[GW (G0W0 from PBE)] CdZnTe2 (space group P-4m2, tetragonal): calculated E_g^dir = 1.660 eV
[DFT (LDA)] W2SSeTe2 (space group P3m1, trigonal), (0001) plane strained biaxially by -1.5%: m_h* (harmonic average over directions) = 1.035 m₀, E_strain = 6.832 meV per atom, average in-plane stress (tensile positive) = -3.506 GPa
[GW (G0W0 from PBE)] MgZnPI (space group P3m1): calculated electronic band gap = 1.95 eV
[DFT-PBE] ilmenite LiNbO3 (remark: doubtful: it includes the strain energy of another functional's geometry): ΔE_f = -2.57 eV atom⁻¹; vs observed: LiNbO3 (R3c): formation enthalpy -1338 kJ/mol
[r2SCAN+rVV10] β-CdH2O2, under uniaxial strain of +4.5% in the [11-20] direction, other dimensions fixed: average nearest-neighbor distance = 1.238 angstrom, shortest O–X distance (X in the first shell) = 0.970 angstrom, longest O–X distance (X = first-shell neighbor) = 0.970 angstrom
[DFT-PBE] ZrS2 (space group Fm-3m, cubic) (remark: without LO-TO splitting): highest optical phonon frequency at Γ = 257 cm⁻¹; vs observed: ZrS2 (1T trigonal (phase I), P-3m1): highest zone-centre phonon 332.7 cm⁻¹ (powder, Raman scattering)
[HSE06@PBE] HgZn3S2Se2 (space group Cm): calculated electronic band gap = 1.40 eV
[DFT-PBEsol] ErBi2O4Cl (space group P4/mmm, tetragonal): mean atomic volume = 16.2 Å³/atom; vs observed: volume 16.37 Å³/atom (diffraction)
[AM05] CoPd (space group P3m1, trigonal), uniaxial strain ε = +1.5% along [1-100]: magnetic moment = 1.07 μB/atom; vs observed: unstrained CoPd (phase not stated): saturation moment per atom 1.16 μB
[vdW-DF] TaNb3Co8 (space group P3m1, trigonal), ferromagnetic: density of states within about 0.4 eV of the Fermi energy = 1.460 states/eV per atom, near-E_F spin polarization = -4.44 %, largest local spin magnetic moment μ_spin = 0.365 μ_B
[DFT-PBE] TiVGe2Si2 (space group F222, orthorhombic): density of states within about 0.2 eV of the Fermi energy = 0.356 states/eV per atom
[SCAN] CdTiSb2 (space group P3m1) (remark: doubtful): density of states within about 0.2 eV of the Fermi energy = 0.343 states/eV per atom
[DFT-PBE] Hf3ZrO8 (space group P-42m, tetragonal): mean atomic volume = 11.3 Å³/atom
[GFN1-xTB (tight binding)] Ga2AlP3 (space group P3m1): mean atomic volume = 22.1 Å³/atom
[DFT-r2SCAN] In5GaN5Sb (space group P3m1, trigonal): lowest Γ-point phonon frequency excluding acoustic modes (imaginary reported as negative) = 16.65 cm⁻¹
[DFT-PBEsol] layered LiTiO2 (space group R-3m, rhombohedral): D_calc = 4.077 g/cm³, average nearest-neighbor distance = 2.054 angstrom, cell parameter a = 2.876 angstrom, length of lattice vector c = 14.80 angstrom, mean distance between the titanium site and the 6 closest atoms = 2.038 angstrom; vs observed: LiTiO2 (Fm-3m): density 3.8 g/cm³ (powder, cubic, disordered Li and Ti)
[DFT-PBE] NaCaIn3P4 (space group P-43m): mean atomic volume = 27.1 Å³/atom
[DFT-PBEsol] FeB-type TiB, (001) plane strained biaxially by -2%: mean atomic volume = 10.1 Å³/atom; vs observed: unstrained TiB (Pnma): volume 10.67 Å³/atom (diffraction)
[AM05] Fe (space group Fm-3m) (remark: doubtful): mean atomic volume = 9.8 Å³/atom; vs observed: Fe (Im-3m): volume 11.64 Å³/atom (10 K, diffraction)
[vdW-DF-C09] Hf2ZrSiSe8 (space group Amm2, orthorhombic), at 1 GPa: calculated electronic band gap = 0.00 eV
[DFT-PBE] Ni3Pd (space group Fm-3m), at 5 GPa: cell parameter a = 5.752 angstrom, D_calc = 9.858 g/cm³, average nearest-neighbor distance = 2.491 angstrom, shortest Ni–X distance (X in the first shell) = 2.491 angstrom, longest Ni–X distance (X = first-shell neighbor) = 2.491 angstrom, volume strain ε_V = -2.614 %
[PBE+U] Li2Eu3Ni6 (space group Im-3m, cubic): ΔE_f = 0.00 eV atom⁻¹
[PBE+D3(BJ)] Ga4Se3S (space group R3m, rhombohedral): ΔE_f = -0.59 eV atom⁻¹
[PET-OMat-S (machine-learned potential)] FeAu7 (space group I4/mmm, tetragonal): bulk modulus K = 136 GPa